DFT results

When ZrGeO4 in I41/a (-0.8% biaxial strain in the (100) plane) is calculated with DFT-PBEsol, the lowest optical phonon at the zone centre (negative if imaginary) is 160.3 cm⁻¹.

When RbCuS in P63/mmc is calculated with DFT (LDA), the hole mass (harmonic mean over directions) is 0.236 m_e, the shear modulus (Hill average) is 30.59 GPa, the Young's modulus (Hill average) is 77.06 GPa, the elastic constant C11 is 124.2 GPa and the elastic constant C12 is 49.52 GPa.

When Mg2CdZnTe4 in #115 (1.5 GPa) is calculated with DFT-PBEsol (remark: without LO-TO splitting), the highest zone-center phonon is 299 cm-1.

When beta-cristobalite silicon(IV) oxide in #122 (uniaxial strain ∥ [110]: -1%) is calculated with DFT-r2SCAN, the lattice constant a is 4.934 Å, the lattice constant c is 7.342 Å, the density is 2.233 g/cm³, the mean distance to the nearest neighbour is 1.613 Å, the shortest distance from Si to its first shell of neighbours is 1.613 Å and the longest distance from Si to its first shell of neighbours is 1.613 Å. In experiments on unstrained SiO2 (hexagonal), the density is 2650 kg/m³ (298 K). In experiments on unstrained SiO2 (β-cristobalite, I-42d), a = 5.07, c = 7.17 Å.

When Cs2CdZrO4 in I-4 is calculated with LAK (remark: doubtful: it includes the strain energy of another functional's geometry), the formation energy is -2.4 eV/atom.

We ran DFT-PBEsol on aluminium monosulfide in #58 and found that its calculated band gap is 1.8 eV.

When ZrTiMoLi in F-43m is calculated with r2SCAN+D3(BJ)-ATM, the formation energy is 0.1 eV/atom.

We ran DFT-r2SCAN on Ag2GeTe3 in #36 (lattice fixed to that of Ag2SiTe3) and found that its mean distance to the nearest neighbour is 2.632 Å and its mean distance from the Ge site to its 4 nearest neighbours is 2.610 Å.

We ran rev-vdW-DF2 on Fe2CoPt6Ni3 in C2/m (remark: doubtful: it includes the strain energy of another functional's geometry) and found that its formation energy is -0.1 eV/atom.

When Ag4Al3 in Immm (-2% biaxial strain in the (001) plane) is calculated with DFT-r2SCAN, the lowest optical phonon at the zone centre (negative if imaginary) is 61.26 cm⁻¹.

When TaNbV4 in #216 is calculated with DFT-PBEsol (remark: doubtful: the average over energy may be far from the value at the Fermi level itself, and can even change the other way), the density of states within about 0.2 eV of the Fermi level is 1.509 states/eV per atom.

When rock-salt baria ((001) plane strained biaxially by -1%) is calculated with DFT-HSE06, the calculated smallest direct gap is 3.182 eV. Experimentally, unstrained BaO (NaCl type, Fm-3m) has a smallest direct gap of 3.98 eV (single crystal, 2 K, direct gap at X point).

When Mn2FeZn in F-43m is calculated with DFT-PBEsol (remark: doubtful), the lowest optical phonon at the zone centre (negative if imaginary) is 128.6 cm⁻¹.

We ran rVV10 on WMo2S4Te2 in Cm (+1% uniaxial strain along [010]) (remark: without LO-TO splitting) and found that its highest zone-center phonon is 401 cm-1.

When Zn2SnS4 in #82 (lattice fixed to that of Zn2SnSe4) is calculated with DFT-PBEsol (remark: doubtful), the static dielectric constant is 10.

We ran DFT-r2SCAN on YRu2Si2 in #69 and found that its density of states within about 0.4 eV of the Fermi level is 0.449 states/eV per atom and its highest zone-centre vibration of the computed cell is 402.1 cm⁻¹.

We ran PET-OMAD-S (machine-learned potential) on Sr2Nb2O7 in C2/m (remark: without LO-TO splitting) and found that its highest zone-center phonon is 842 cm-1. Experimentally, Sr2Nb2O7 (Cmc21) has a highest zone-centre phonon of 864.9 cm⁻¹ (300 K, Raman scattering).

We ran DFT-r2SCAN on InAl3N3P in #156 and found that its density of states within about 0.2 eV of the Fermi level is 0.064 states/eV per atom.

When Sr2HgP2 in I4/mmm is calculated with PET-OMat-S (machine-learned potential), the lowest optical phonon at the zone centre (negative if imaginary) is 46.35 cm⁻¹.

We ran DFT-PBEsol on chromium(III) phosphide in #63 (remark: without LO-TO splitting) and found that its highest zone-center phonon is 512 cm-1.

When dizirconium carbide in #164 is calculated with DFT-PBEsol, the volume is 17 Å³/atom.

We ran DFT-r2SCAN on MgZn5S2Se2Te2 in #1 and found that its highest zone-centre vibration of the computed cell is 354.9 cm⁻¹ and its energy of mixing from Zn3SSeTe and Mg3SSeTe in the Cm structure is 18.59 meV/atom.

We ran MACE-MPA-0 (machine-learned potential) on SrRu2S4O2 in C2 (-2% biaxial strain in the (001) plane) (remark: doubtful: it relaxed to a cell whose proportions differ from the given one's by over 8%; without LO-TO splitting) and found that its highest zone-center phonon is 427 cm-1.

When BaSeO3 in P21/m is calculated with DFT-r2SCAN, the volume is 17 Å³/atom.

We ran Stillinger-Weber (force field) on Cd3Hg2Te5 in Imm2 and found that its bulk modulus is 42 GPa.

When TaGaP in #129 is calculated with r2SCAN+SOC, the formation energy is -0.5 eV/atom.

We ran OFR2 on Ta4Cr in I4/m and found that its calculated band gap is 0.0 eV.

We ran DFT-HSE06 on MoSiN2 in #156 and found that its calculated band gap is 0.0 eV.

When wurtzite beryllium selenide in #186 (+1.5% shear deformation between [1-100] and [11-20]) is calculated with PET-OMat-S (machine-learned potential), the energy relative to the unstrained cell is 0.661 meV/atom and the shear stress is 0.819 GPa.

We ran BEEF-vdW on Ta in Im-3m and found that its density of states within about 0.2 eV of the Fermi level is 1.385 states/eV per atom, its mean Fermi velocity is 5.726 10⁵ m/s, its Drude plasma energy (mean over directions) is 8.607 eV and its resistivity times mean free path, ρλ (mean over directions) is 4.332 10⁻¹⁶ Ω m². As measured, it has a plasma energy of 7.2 eV (295 K, Drude fit).

When CuAgSn in #129 (lattice fixed to that of CuInSn) is calculated with DFT-HSE06, the calculated band gap is 0.0 eV.

When Sr3V2O8 in R-3m (-1.2% biaxial strain in the (0001) plane) is calculated with DFT-r2SCAN, the strain normal to the (0001) plane is 0.772 %.